DFT results

| Crystal | Symmetry | observed | Functional | Result |
|---|---|---|---|---|
| Bi2OS2 | P4/nmm | optical gap = 0.99 eV (from a Tauc plot that assumes a direct transition, at an unstated temperature, by diffuse reflectance, on a powder) | HSE06+D3 | theoretical least direct gap 1.21 eV; theoretical band gap with spin-orbit coupling 0.59 eV; density 7.94 g/cm³; energy above competing phases 2 meV/atom |
| SrLaZnSbO6 | P-1 | - | HSE06 | theoretical least direct gap 4.30 eV; theoretical band gap with spin-orbit coupling 4.30 eV |
| KAc3GeTe3 | P21/m | - | HSE06 | theoretical least direct gap 0.46 eV; theoretical band gap with spin-orbit coupling 0.36 eV |
| Li8Al2S7 | P-1 | - | HSE06 | theoretical least direct gap 4.51 eV |
| ordered Mg0.5Zn0.5F2 | Cmcm | - | HSE06 | theoretical least direct gap 7.20 eV |
| BaMgH3Br | Pnma | - | r²SCAN0 | theoretical least direct gap 5.41 eV; density 3.78 g/cm³; energy above competing phases 61 meV/atom |
| RbKBeSiSe4 | F222 | - | HSE06 | theoretical least direct gap 3.74 eV |
| KLi3Nb4O8 | P-3m1 | - | HSE06 | theoretical least direct gap 2.36 eV |